First-principles data

Calculations on La2Rh3AgSb4 (P-4m2) with r2SCAN meta-GGA yield an average volume per atom of 22 Å^3/atom.
Calculations on BaBr2HgO2Pb (Cm) with r2SCAN+rVV10 yield an average volume per atom of 25 Å^3/atom.
When Na2OSb2Ti2 (I4/mmm) is measured, the volume is 20.40 Å³/atom (diffraction). With r2SCAN meta-GGA, we obtain for Na2OSb2Ti2 (I4/mmm) an average volume per atom of 20 Å^3/atom.
With r2SCAN meta-GGA, we obtain for Pd9Bi2Te (P4/mmm) an average volume per atom of 17 Å^3/atom.